| Compound | Space group | Case | experimental value | Method | Remark | Result |
|---|---|---|---|---|---|---|
| hexagonal CoTiGe | #189 | +0.75% (0001) biaxial strain | - | PBE | - | volume 14 Å³ per atom |
| AgGd2Ge2 | P4/mbm | - | - | PBE | - | density of states within about 0.2 eV of the Fermi level 0.505 states/eV per atom; spin polarisation near the Fermi level -15.71 %; largest spin moment on one atom 6.832 μB |
| monoclinic TaHf2S5Se | #8 | +1.5% (001) biaxial strain | - | PBE+D3(BJ) | - | volume 21 Å³ per atom |
| Si4Ge3C | P-43m | -1.5% biaxial strain in the (001) plane | - | r2SCAN | - | density 4.023 g/cm³; mean distance to the nearest neighbour 2.137 Å; shortest distance from C to its first shell of neighbours 2.010 Å; longest distance from C to its first shell of neighbours 2.010 Å; strain normal to the (001) plane 1.049 % |
| Sb2Te3 | - | two-dimensional crystal, +1.5% in-plane biaxial strain | - | HSEsol | - | ionization potential 5.5 eV |
| In2SeS | P-6m2 | -0.8% biaxial strain in the (0001) plane | - | PBE+D3 | - | volume 28 Å³ per atom |
| orthorhombic ordered Mg0.5Zn0.5Se0.25Te0.75 | #42 | - | - | PET-OMAD-S (machine-learned potential) | - | shear modulus (Hill average) 16.70 GPa; Young's modulus (Hill average) 44.40 GPa; Poisson's ratio (Hill average) 0.329; longitudinal speed of sound in a polycrystal 3.773 km/s; transverse speed of sound in a polycrystal 1.904 km/s; elastic Debye temperature 207.2 K |
| rhombohedral PbSn2Si | #160 | - | - | revTPSS | - | density of states within about 0.2 eV of the Fermi level 0.152 states/eV per atom; mean Fermi velocity 6.118 10⁵ m/s |
| orthorhombic Hg3SSeTe | #44 | - | - | PBEsol | - | formation energy -0.2 eV per atom |
| Cd5MgS3Se3 | P3m1 | - | - | MACE-MPA-0 (machine-learned potential) | - | shear modulus (Hill average) 14.20 GPa; Young's modulus (Hill average) 38.55 GPa; elastic constant C11 69.89 GPa; elastic constant C12 35.78 GPa; elastic constant C13 30.00 GPa; elastic constant C33 74.64 GPa |
| orthorhombic Al3P2As | #44 | - | - | PBEsol | - | formation energy -0.5 eV per atom |
| rhombohedral ordered Mg0.4Cd0.6S0.8Se0.2 | #160 | - | - | PBEsol | - | mean electron effective mass 0.16 electron masses |
| AlB3N3P | Pmm2 | - | - | HSE06 | - | calculated band gap 2.4 eV |
| monoclinic ordered Ba0.5Sr0.5TiO3 | #8 | +5.4% [100]/[010] shear strain | Ba0.5Sr0.5TiO3 (alloy, Pm-3m): smallest direct gap 3.96 eV (film, optical transmittance) | HSE06 | - | calculated smallest direct gap 4.133 eV |
| B1 HfC | - | -1% (001) biaxial strain | - | PBEsol | - | density of states within about 0.2 eV of the Fermi level 0.143 states/eV per atom; energy relative to the unstrained cell 4.885 meV/atom; mean in-plane stress, positive in tension -6.519 GPa |
| monoclinic AlB2N2P | #8 | +0.5% (001) biaxial strain | - | PET-OMat-S+D3(BJ) (machine-learned potential) | - | volume 11 Å³ per atom |
| Co2Ag3Al | P2/m | - | - | PBEsol | - | volume 14 Å³ per atom |
| orthorhombic ordered W0.5Mo0.5N | #26 | - | - | r2SCAN | - | longest distance from Mo to its first shell of neighbours 2.235 Å |
| RbBiO2 | R-3m | - | - | MACE-MPA-0 (machine-learned potential) | without LO-TO splitting | highest zone-center phonon frequency 358 cm⁻¹ |
| delta-MoN | #186 | - | MoN (phase not stated): formation enthalpy -70 kJ/mol, or -0.363 eV/atom | PET-OMAD-S (machine-learned potential) | - | formation energy -0.6 eV per atom |
| high quartz (SiO2) | - | - | - | RPBE | doubtful | hole mass (harmonic mean over directions) 3.040 m_e |
| Nb4VN5 | C2/m | - | - | PBE | not the ground state | lattice constant a 10.25 Å; lattice constant b 3.075 Å; lattice constant c 7.593 Å; density 7.829 g/cm³; mean distance to the nearest neighbour 2.146 Å; β of the conventional cell 119.2 ° |
| orthorhombic Hf2AlLiO6 | #25 | - | - | PW91 | - | mean electron effective mass 0.50 electron masses |
| hexagonal Li3N | #191 | uniaxial [0001] strain of -1% | unstrained Li3N (P6/mmm): a = 3.648, c = 3.875 Å (293 K, powder X-ray diffraction), density 1.27 g/cm³ | PBEsol | - | lattice constant a 3.611 Å; lattice constant c 3.811 Å; density 1.344 g/cm³; mean distance to the nearest neighbour 1.995 Å; shortest distance from N to its first shell of neighbours 1.905 Å; longest distance from N to its first shell of neighbours 2.085 Å |
| rhombohedral Mg | #166 | - | - | PBEsol | - | density of states within about 0.2 eV of the Fermi level 0.399 states/eV per atom |
| tetragonal Co6TaTi | #123 | - | - | EAM (force field) | without LO-TO splitting | highest zone-center phonon frequency 325 cm⁻¹ |
| rutile NbO2 | P42/mnm | - | NbO2 (I41/a): volume 11.72 Å³/atom (diffraction) | vdW-DF2 | - | volume 13 Å³ per atom |
| TaVCo6 | P-6m2 | - | - | rSCAN | doubtful: it includes the strain energy of another functional's geometry | formation energy 0.0 eV per atom |
| cubic Ta4Ge3C | #215 | - | - | LDA | - | lowest optical phonon at the zone centre (negative if imaginary) -67.57 cm⁻¹ |
| Ti2PtZn | P4/mmm | - | - | PBEsol | - | volume 15 Å³ per atom |
| trigonal Bi2Mg2Ca | #164 | +0.5% (0001) biaxial strain | - | PBEsol | - | mean electron effective mass 0.04 electron masses |
| BiCu3S3 | R-3 | -0.8% biaxial strain in the (0001) plane | unstrained BiCu3S3 (wittichenite, P212121): density 6.19 g/cm³ | PBEsol | - | lattice constant a 6.617 Å; lattice constant c 19.82 Å; density 6.574 g/cm³; mean distance to the nearest neighbour 2.387 Å; shortest distance from Bi to its first shell of neighbours 2.824 Å; longest distance from Bi to its first shell of neighbours 2.828 Å |